## Sr3WN4 (C2/c)
HSE06 results
computed electronic band gap: 3.07 eV

## pyrite-type PtBi2 (Pa-3)
HSE06 with spin-orbit coupling results
computed electronic band gap: 0.00 eV
observed: band gap 0 eV (a metal, no gap)